Computed values

Hg3Zn2Te5 (R3m) by SevenNet-0+D3(BJ) (machine-learned potential) -> elastic constant C44 8.15 GPa, Poisson's ratio (Hill average) 0.406, longitudinal speed of sound in a polycrystal 2.790 km/s, transverse speed of sound in a polycrystal 1.108 km/s, elastic Debye temperature 117.6 K
Pt7 S8 Sb1 (C2, No. 5), pair in the close arrangement by GFN1-xTB (tight binding) -> calculated gap between filled and empty levels 0.087 eV
Cd1 S6 Te2 Zn7 (Cm, No. 8), neutral Cd self-interstitial (Cd(i)), 32-atom simulation cell, with respect to the elemental phases by PBEsol -> defect formation energy 2.77 eV
Sn3 Ti5 (P63/mcm, No. 193), Cd at the Sn position (Cd(Sn)), sublattice concentration 1/12 by PBEsol -> substitution energy 1.48 eV
A-type lanthanum oxide by r2SCAN+rVV10 -> calculated widest gap near the Fermi level 4.171 eV, calculated gap between filled and empty levels 4.171 eV [experimental value: band gap = 5.5 eV (optical edge)]
BaSr3O8 (Fmmm) by SevenNet-l3i5 (machine-learned potential) -> transverse speed of sound in a polycrystal 2.388 km/s, elastic Debye temperature 314.2 K
As2 In7 N2 P3 (Cm, No. 8) by HSE06 -> calculated widest gap near the Fermi level 0.377 eV, calculated gap between filled and empty levels 0.377 eV
ordered Nb0.5Ta0.5W (Immm, No. 71) by SCAN+rVV10 -> density of states within about 0.4 eV of the Fermi level 0.710 states/eV per atom
Co2 Ru1 Ta1 (I4/mmm, No. 139), (100) surface plane, 3.7 Å thick film by r2SCAN -> density of states within about 0.2 eV of the Fermi level 0.940 states/eV per atom, spin polarisation near the Fermi level -22.57 %, largest spin moment on one atom 1.598 μB
Ag2 I4 Mn1 (P-42m, No. 111), Cu at the Mn position (Cu(Mn)), sublattice concentration 1/4 by rVV10 -> largest spin moment on one atom 4.336 μB
P2 Rh5 Y2 (P4/mmm, No. 123), neutral P vacancy defect (Vac(P)), 36-atom supercell by r2SCAN+SOC -> density of states within about 0.4 eV of the Fermi level 0.548 states/eV per atom
scheelite-type rubidium perrhenate, (001) surface plane, 9.7 Å thick film by AM05 -> surface energy 0.12 J/m²
α-germanium selenide (Pnma, No. 62), Br at the Se position (Br(Se)), sublattice concentration 1/16 by r2SCAN+rVV10 (remark: doubtful) -> substitution energy 0.50 eV
Pd1 V1 (P4/mmm, No. 123) by SevenNet-l3i5 (machine-learned potential) -> bulk modulus 194 GPa
Cu1 Sn1 Zr1 (P-6m2, No. 187), (11-20) surface plane, 4.4 Å thick film by r2SCAN -> work function 4.51 eV
BaCu2Si (P63/mmc), (11-20) surface, 10.3 Å film by PBEsol -> work function 3.08 eV
K1 Lu1 O2 (P63/mmc, No. 194) by HSE06 -> energy of formation -2.83 eV per atom
Cl6 Na1 Rb2 Rh1 (P-3m1, No. 164) by HSE06 -> calculated smallest direct gap 3.660 eV
YAgCuIn (F-43m), (110) surface, 9.5 Å film by PBEsol -> density of states within about 0.2 eV of the Fermi level 0.577 states/eV per atom
Cl6 Os1 Tl1 (R-3m, No. 166), neutral Cl-on-Os antisite defect (Cl(Os)), 32-atom simulation cell, with respect to the elemental phases by PBEsol -> defect formation energy 5.25 eV
Cd1 Li1 Rb1 S2 (I-4m2, No. 119), neutral Li vacancy defect (Vac(Li)), 25-atom supercell by r2SCAN -> mean outward shift of the defect site's first shell of neighbours 0.171 Å, largest shift of a host atom 0.177 Å
BaLa2Co (P-3m1) by PBEsol -> elastic constant C33 30.48 GPa, elastic constant C44 7.89 GPa, Poisson's ratio (Hill average) 0.308, longitudinal speed of sound in a polycrystal 2.478 km/s, transverse speed of sound in a polycrystal 1.306 km/s, elastic Debye temperature 133.6 K
B1 F5 Li2 (Fddd, No. 70), Ge at the B position (Ge(B)), sublattice concentration 1/4 by r2SCAN -> lattice constant a 7.522 Å, lattice constant b 7.509 Å, lattice constant c 11.66 Å, mean distance from the doped site to its 4 nearest neighbours 1.804 Å, change in volume per atom 5.255 %
YPd5Si (P4/mmm), neutral Si-on-Pd antisite (11-fold site), 28-atom cell, from the pure elements by LAK (remark: doubtful: it includes the strain energy of another functional's geometry) -> defect formation energy 2.06 eV
Nb2 Ru6 Ta1 Ti3 (P-3m1, No. 164), (10-10) surface plane, 7.6 Å thick film by SevenNet-l3i5 (machine-learned potential) -> surface energy 1.63 J/m²
Au4 Ca5 In1 (P4/mmm, No. 123), (110) surface plane, 10.1 Å thick film by PBEsol -> surface energy 0.69 J/m²
CoAg (P-3m1), Au substituting for Ag (site 3 of 3), 4.17% Au by PBEsol -> density of states within about 0.4 eV of the Fermi level 0.832 states/eV per atom, spin polarisation near the Fermi level -57.42 %, net spin moment of the cell 38.21 μB, largest spin moment on one atom 1.709 μB
rhombohedral gallium fluoride, (10-10) surface plane, 5.8 Å thick film by PBEsol -> surface energy 0.68 J/m²
Zr3Nb5C4N4 (P1), neutral N vacancy (site 1 of 4), 32-atom cell by mTASK -> density of states within about 0.4 eV of the Fermi level 0.290 states/eV per atom
Co1 Ga1 Ru1 Ta1 (F-43m, No. 216) by r2SCAN -> elastic Debye temperature 368.8 K
Ca1 La1 Si2, (001) surface slab, thickness ≈ 13 Å, indices referred to the ordered cell by HSE06 -> density of states within about 0.2 eV of the Fermi level 0.361 states/eV per atom
Al1 Ru2 Ti1 (P4/mmm, No. 123), (110) surface plane, 8.5 Å thick film by PET-OMat-S (machine-learned potential) -> surface energy 2.35 J/m²